Simulation summary

According to LAK, cubic KTaO3 (-1.2% uniaxial strain along [001]) has a mean atomic volume of 12.8 A^3/atom. In experiments on unstrained KTaO3 (Pm-3m), the volume is 12.69 Å³/atom (298 K, diffraction).

According to r²SCAN, CsKPdI4 (space group No. 47) has a mean atomic volume of 47.3 A^3/atom.

At the HSEsol level, La2Rh3Ge (space group R-3m) (-1.5% biaxial strain in the (0001) plane) shows a mean atomic volume of 18.0 A^3/atom.

At the r²SCAN+D3(BJ) level, ordered Ti3Te0.5Se1.5 (space group No. 38) shows a mean atomic volume of 19.2 A^3/atom.

At the r²SCAN+rVV10 level, Mo2CoB2 (space group No. 71) shows a mean atomic volume of 10.1 A^3/atom.

At the GGA-PBEsol level, Hf2MoCu (space group No. 225) shows a mean atomic volume of 17.0 A^3/atom.

At the r²SCAN level, Al7N4Sb3 (space group No. 160) shows a mean atomic volume of 16.9 A^3/atom.

At the SG4 level, atokite (Pd3Sn) (+1.5% biaxial strain in the (111) plane) shows a mean atomic volume of 15.9 A^3/atom. Experimentally, unstrained Pd3Sn (Pm-3m) has a volume of 15.61 Å³/atom (diffraction).

At the MACE-MPA-0 (machine-learned potential) level, InAl2N3 (space group No. 156) shows a mean atomic volume of 12.2 A^3/atom.

At the SCAN level, CsCl-type RhIn (space group Pm-3m) (-0.8% biaxial strain in the (110) plane) shows a mean atomic volume of 16.1 A^3/atom. In the lab, unstrained RhIn (Pm-3m) shows a volume of 16.32 Å³/atom (diffraction).

According to r²SCAN, K2ZrClI3Br2 (space group No. 8) has a mean atomic volume of 37.7 A^3/atom.

At the optB86b-vdW level, LuIrCoIn (space group No. 216) shows a mean atomic volume of 16.7 A^3/atom.

At the PET-OMAD-S (machine-learned potential) level, tetragonal TlInTe2 (space group I4/mcm) (at 3 GPa) shows a mean atomic volume of 28.6 A^3/atom. When TlInTe2 (I4/mcm) at ambient pressure is measured, the volume is 32.38 Å³/atom (diffraction).

At the LDA level, BaSbAs (space group No. 11) shows a mean atomic volume of 30.7 A^3/atom.

At the PET-OMAD-S (machine-learned potential) level, Al3AsSb2 (space group P3m1) (at 0.5 GPa) shows a mean atomic volume of 26.7 A^3/atom.

According to EAM (force field), Ni4Ag (space group No. 12) has a mean atomic volume of 12.4 A^3/atom.

According to r²SCAN+D3(BJ)-ATM, Zn4SSe2Te (space group Pmm2) has a mean atomic volume of 22.9 A^3/atom.

At the HISS level, Y3GaN (space group No. 221) shows a mean atomic volume of 21.1 A^3/atom.

At the SevenNet-l3i5 (machine-learned potential) level, In5N4P (space group No. 160) (at 10 GPa) shows a mean atomic volume of 16.4 A^3/atom.

According to HSEsol, ScSn2 (space group No. 63) has a mean atomic volume of 22.7 A^3/atom.

At the PBEsol+D3(BJ) level, Si3C (space group No. 115) (+1.6% biaxial strain in the (001) plane) shows a mean atomic volume of 14.5 A^3/atom.

According to HSE06, NaCa2AsO (space group No. 123) has a mean atomic volume of 19.5 A^3/atom.

At the r²SCAN+D4 level, Ba4P2IBr (space group No. 10) shows a mean atomic volume of 38.9 A^3/atom.

At the PET-MAD-S 1.6+D3(BJ) (machine-learned potential) level, Ga2AlAs3 (space group P3m1) shows a mean atomic volume of 22.5 A^3/atom.